First-principles data

DFT-PBEsol predicts that PtZnLa2O6 (R-3, no. 148) has a V/N of 12 Å^3/atom.
MS-PBEl gives Sn2PbSr3O9 (P-3m1, no. 164) a V/N of 14 Å^3/atom.
SevenNet-0+D3(BJ) (machine-learned potential) predicts that Hf2ScLiO6 (R3, no. 146) has an enthalpy of formation of -3.4 eV/atom.
DFT-r2SCAN predicts that sodium zinc antimonide (P4/nmm, no. 129) has a V/N of 24 Å^3/atom. In the lab, it shows a volume of 24.61 Å³/atom (diffraction).
DFT-PBEsol gives SnInAu8Pd2 (P-1, no. 2) a V/N of 17 Å^3/atom.
DFT-PBEsol gives Tl2LiMnH6 (P-3m1) (at 4 GPa) a DOS near E_F (about ±0.2 eV) of 0.289 states/eV per atom, a spin polarization near the Fermi level of -95.22 %, a largest single-site spin moment (m_max) of 1.933 Bohr magnetons, a MAE per atom (> 0 for easy axis) of -0.029 meV/atom, a MCA energy density (+ easy axis, − easy plane) of -0.456 MJ/m³ and an element-resolved orbital moment for the most magnetic element of -0.002 Bohr magnetons.
HSE03 predicts that Zn2Ca2S3Se (P3m1, no. 156) has a calculated E_gap of 2.4 eV.
GFN1-xTB (tight binding) predicts that germanium carbide (R3m, no. 160) has a calculated minimum direct energy gap of 3.016 eV.
DFT (LDA) gives FeMnGe (Pmmn, no. 59) (+1.6% biaxial strain parallel to (001)) a DOS near E_F (about ±0.2 eV) of 0.719 states/eV per atom, a spin polarization near the Fermi level of -22.41 %, a largest single-site spin moment (m_max) of 2.513 Bohr magnetons, a MAE per atom (> 0 for easy axis) of -0.065 meV/atom, a MCA energy density (+ easy axis, − easy plane) of -0.851 MJ/m³ and an element-resolved orbital moment for the most magnetic element of 0.035 Bohr magnetons.
MACE-MPA-0 (machine-learned potential) predicts that MnHfSb (P4/nmm, no. 129) has a V/N of 19 Å^3/atom.
DFT-r2SCAN predicts that Ba2Rh2Zn (Immm) has a DOS near E_F (about ±0.2 eV) of 0.370 states/eV per atom.
DFT (LDA) gives Ru3V (Pm-3m, no. 221) a DOS near E_F (about ±0.2 eV) of 1.190 states/eV per atom and an average v_F of 4.378 10⁵ m/s.
DFT-PBEsol predicts that YbFCl (P4/nmm, no. 129) (pressurized to 6 GPa) has an energy at which optical absorption first reaches 10 per micrometre of 7.251 eV, a reflectivity R(λ = 589 nm) of 10.22 %, a refractive index n (λ = 589 nm) of 1.940, an extinction coefficient at 589 nm of 0.000, a refractive index n (λ = 193 nm) of 2.346 and an extinction coefficient at 193 nm of 0.014.
WC predicts that lead disulfide (Pnma, no. 62) has a calculated minimum direct energy gap of 0.314 eV.
MACE-MPA-0 (machine-learned potential) gives TiMgCdSe4 (I-4, no. 82) a bulk modulus B of 20 GPa.
DFT (LDA) predicts that TiSnSe2Te2 (P2/m) has a V/N of 26 Å^3/atom.